C7H8N2O (P21): theory against experiment

Volume: calculated: r2SCAN+rVV10 8.93 Å³/atom | measured: 9.45 Å³/atom (100 K, diffraction)